When monoclinic Cu3AsSeS3 (Cm) is calculated with DFT-r2SCAN, the calculated band-gap energy is 0.00 eV.
When tetragonal MgHg3S4 (I-42m) is calculated with DFT-r2SCAN, the net magnetization is 0.00 μB per atom.
We ran r2SCAN+rVV10 on rhombohedral BaGa (R-3m) and found that its net magnetization is 0.00 μB per atom.
When rhombohedral NdBiO3 (R3c) is calculated with DFT-HSE06 (remark: 4f levels left out), the calculated smallest direct gap is 4.67 eV.
When cubic Ca3YIn4 (Im-3m) is calculated with DFT-r2SCAN, the electrical resistivity at 300 K is 19.0 μΩ-cm.
When orthorhombic BaPt2Al (Pmmn) is calculated with DFT-r2SCAN, the ρ is 9.70 g/cm^3, the signed distance to the hull of all other phases (positive above) is 17 meV/atom, the cohesive energy per atom is 5.23 eV per atom and the N(EF) is 0.36 per eV per atom.
We ran DFT-HSE06 on Ag2HgGeSe4 (Pmn21) and found that its net magnetization is 0.00 μB per atom.
We ran DFT-HSE06 on NaYSe2 (R-3m) and found that its calculated smallest direct gap is 3.76 eV.
When TiNb4Mo3 (Pmmm) is calculated with r2SCAN with the coupling to phonons, the r2SCAN electronic specific heat coefficient γ, including any spin-orbit correction is 29.21 mJ/(mol K²).
We ran HSEsol on BaC4O4 (I4/mcm) and found that its formation energy per atom is -1.25 eV per atom.
We ran DFT-r2SCAN on tetragonal Ni7InAs2 (I4/mmm) and found that its cell volume per atom is 12.9 Å³/atom.
When tetragonal CuAlTe2 (I-42d) (temperature: 900, bands: hse06, carriers: electrons, doping: 19) is calculated with perturbation theory (r2SCAN), the electronic relative permittivity εel provided to AMSET is 8.6.
We ran r2SCAN+rVV10 on cristobalite-like GeSe2 (I-42d) and found that its phononic thermal conductivity κph parallel to the crystallographic a axis at room temperature from the BTE at the r2SCAN level is 3.02 W/m-K, its lattice contribution to the thermal conductivity along b at room temperature (Boltzmann transport, r2SCAN meta-GGA) is 3.02 W/m-K, its lattice thermal conductivity along [001] at room temperature obtained by solving the BTE with r2SCAN force constants is 4.75 W/m-K, its cutoff MFP giving half of the total lattice thermal conductivity at room temperature by the BTE with the r2SCAN meta-GGA is 27.5 nm, its r2SCAN-BTE orientationally averaged lattice thermal conductivity at room temperature in the isotopically pure limit is 3.72 W/m-K and its proportion of heat-carrying phonon scattering due to four-phonon interactions in an r2SCAN BTE calculation at room temperature is 12.0 %.
When Heusler CuAuZn2 (Fm-3m) is calculated with DFT-r2SCAN, the cell volume per atom is 14.1 Å³/atom. As measured, CuAuZn2 (Fm-3m) has a volume of 14.26 Å³/atom (diffraction).
When orthorhombic MgSO3 (Pnma) is calculated with DFT-HSE06, the calculated band-gap energy is 6.26 eV.
When the (130) monoclinic ZnSnAsP surface (Cc) is calculated with r2SCAN+rVV10, the surface energy per unit area is 0.89 J/m2.
When tetragonal HgZnSn2Sb4 (I-4) is calculated with r2SCAN+rVV10, the ρ is 6.30 g/cm^3, the signed distance to the hull of all other phases (positive above) is 26 meV/atom, the cohesive energy per atom is 2.59 eV per atom and the N(EF) is 0.00 per eV per atom.
We ran DFT-r2SCAN on orthorhombic YRhGa3Ge (Cmcm) and found that its cell volume per atom is 17.8 Å³/atom.
We ran DFT-r2SCAN on monoclinic HgGa4As4Se (Cm) and found that its cell volume per atom is 23.9 Å³/atom.
We ran DFT-r2SCAN on Cd3BeSe4 (I-42m) (remark: without LO-TO splitting) and found that its maximum zone-center phonon frequency (no LO-TO splitting) is 442 1/cm.
When GeAsTe (C2/m) is calculated with rev-vdW-DF2, the net magnetization is 0.00 μB per atom.
We ran DFT-HSE06 on BaBAsO5 (P3121) and found that its calculated smallest direct gap is 5.87 eV, its calculated band gap in the presence of spin-orbit coupling is 5.87 eV, its ρ is 4.56 g/cm^3 and its signed distance to the hull of all other phases (positive above) is -24 meV/atom.
We ran strained cells' stresses (r2SCAN+rVV10) on tetragonal Ga2TeS2 (I41md) and found that its longitudinal elastic stiffness given to AMSET is 64 GPa.
We ran r2SCAN+rVV10 on orthorhombic La5RhGa2 (Pbam) and found that its ρ is 6.70 g/cm^3, its signed distance to the hull of all other phases (positive above) is 14 meV/atom, its cohesive energy per atom is 4.71 eV per atom and its N(EF) is 0.87 per eV per atom.